With PET-MAD-S 1.6 (machine-learned potential), we obtain for MgSnAs2 (#160) (-1.5% uniaxial strain parallel to [11-20]) a cell volume per atom of 27.7 Å³ per atom.
With PBEsol, we obtain for titanium dioxide (#154) a cell volume per atom of 19.6 Å³ per atom. In the lab, TiO2 (P42/mnm) shows a volume of 10.38 Å³/atom (diffraction).
Calculations on Ge7Si (#25) (+1.5% isotropic strain within the (100) plane) with GFN1-xTB (tight binding) yield a cell volume per atom of 24.5 Å³ per atom.
Calculations on SrNi3Sn4O12 (#204) with PBE+U yield a cell volume per atom of 12.0 Å³ per atom.